{"formula": "AlIn2AuO6", "sg": "P-1, no. 2", "xc": "r2SCAN", "static εr": 22.4}
{"formula": "Ba2LaBiO6", "sg": "R-3", "xc": "r2SCAN", "static εr": 26.5}
{"formula": "BaMgS2", "sg": "Pmmn, no. 59", "xc": "PBEsol", "static εr": 14.1}
{"formula": "CsAcSeS", "sg": "P2/m, no. 10", "xc": "r2SCAN", "static εr": 11.6}
{"formula": "rock salt calcium oxide", "sg": "Fm-3m, no. 225", "case": "[110], [001] shear strain component = +3.6%", "xc": "r2SCAN", "static εr": 14.1, "experiment": "unstrained CaO (Fm-3m): static permittivity 11.1 (infrared dielectric response)"}
{"formula": "CdAl2O4 (cadmium aluminate)", "sg": "Pnma, no. 62", "xc": "r²SCAN+D3(BJ)", "static εr": 12.3}
{"formula": "CuBSSe", "sg": "Cc, no. 9", "xc": "PBEsol+U", "static εr": 9.1}
{"formula": "InAl6N7", "sg": "R3m", "xc": "PBEsol", "static εr": 9.3}
{"formula": "ordered Al0.5In0.5N", "sg": "P-4m2, no. 115", "case": "+3% strain applied along the [100] axis", "xc": "PBEsol+D4", "remark": "doubtful", "static εr": 10.9}
{"formula": "KNaSnF6", "sg": "P312, no. 149", "case": "in the KNaTiF6 lattice", "xc": "r2SCAN", "static εr": 4.8}
{"formula": "Ba2MgF6", "sg": "P-3m1, no. 164", "xc": "r²SCAN+D4", "static εr": 11.7}
{"formula": "ordered Sr2Sn0.5Ge0.5O4", "sg": "C2/m, no. 12", "xc": "r2SCAN", "static εr": 16.5}
{"formula": "Sr3Ti2ZrO9", "sg": "P-3m1, no. 164", "case": "(0001) in-plane biaxial strain of -1.2%", "xc": "r2SCAN", "static εr": 210.1}
{"formula": "ordered CdSe0.5Te0.5", "sg": "P-4m2, no. 115", "xc": "r²SCAN+D3(BJ)-ATM", "remark": "doubtful", "static εr": 10.4}
{"formula": "AgZn2AlSO3", "sg": "Cm, no. 8", "xc": "r2SCAN", "static εr": 9.7}
{"formula": "InAl4SbAs4", "sg": "Imm2", "case": "+0.5% biaxial strain in the (001) plane", "xc": "r2SCAN", "static εr": 11.5}
{"formula": "CaIrO3-type magnesium metagermanate", "case": "+2.25% uniaxial deformation along [010], cell otherwise fixed", "xc": "r2SCAN", "static εr": 26.5, "experiment": "unstrained MgGeO3 (Pbca): static permittivity 6.8 (polycrystal, microwave dielectric measurement)"}
{"formula": "YAlO3 (yttrium orthoaluminate)", "sg": "Imma, no. 74", "case": "-3% strain applied along the [100] axis", "xc": "r²SCAN+D3(BJ)", "static εr": 17.9, "experiment": "unstrained YAlO3 (orthorhombic, Pnma): static permittivity 16 (at 1 MHz)"}
{"formula": "Ca4H6BrCl", "sg": "C2/m", "case": "-0.75% biaxial strain in the (010) plane", "xc": "r2SCAN", "static εr": 13.1}
{"formula": "TaBiO5", "sg": "P4/n, no. 85", "xc": "r2SCAN", "remark": "doubtful: two programs disagree under PBEsol", "static εr": 56.4}
{"formula": "CsRb2Cl3", "sg": "P-3m1, no. 164", "xc": "N12", "static εr": 6.0}
{"formula": "BaHSCl", "sg": "P63mc, no. 186", "xc": "PBEsol", "static εr": 8.4}
{"formula": "Mg4CdZnO6", "sg": "P2/m, no. 10", "xc": "PBEsol", "static εr": 17.1}
{"formula": "AgCuAl2O4", "sg": "P-6m2", "case": "-2.4% biaxial strain in the (0001) plane", "xc": "LDA+U", "static εr": 9.8}